First-principles data

Crystal; Space group; Functional; Remark; Result; experimental value
BeNiF6; Pbca; HSE06; -; calculated least direct gap 3.85 eV; -
RbTl3Cr2V2Cl10F2; No. 1; HSE06; -; "calculated least direct gap 2.95 eV; calculated band gap with spin-orbit coupling 2.94 eV"; -
ordered Sn0.75Ge0.25O2; No. 113; HSE06; -; "calculated least direct gap 2.83 eV; calculated band gap with spin-orbit coupling 2.83 eV"; -
La4C9; No. 220; HSE06; -; calculated least direct gap 1.24 eV; -
PtIn2O4; No. 14; HSE06; -; "calculated least direct gap 2.32 eV; calculated band gap with spin-orbit coupling 1.17 eV"; -
yttrium oxide (Y2O3); No. 167; HSE06; -; "calculated least direct gap 6.22 eV; calculated band gap with spin-orbit coupling 6.10 eV; density 5.18 g/cm³; energy above competing phases 54 meV/atom"; "Y2O3 (Ia-3): band gap 5.6 eV (approximate), density 5.05 g/cm³ (293 K); Y2O3 (bixbyite, Ia-3): band gap 5.5 eV"
Nd2PdO4; No. 139; HSE06; 4f levels left out; calculated least direct gap 1.40 eV; -
BiAlSn2O8; Immm; HSE06; -; calculated least direct gap 1.65 eV; -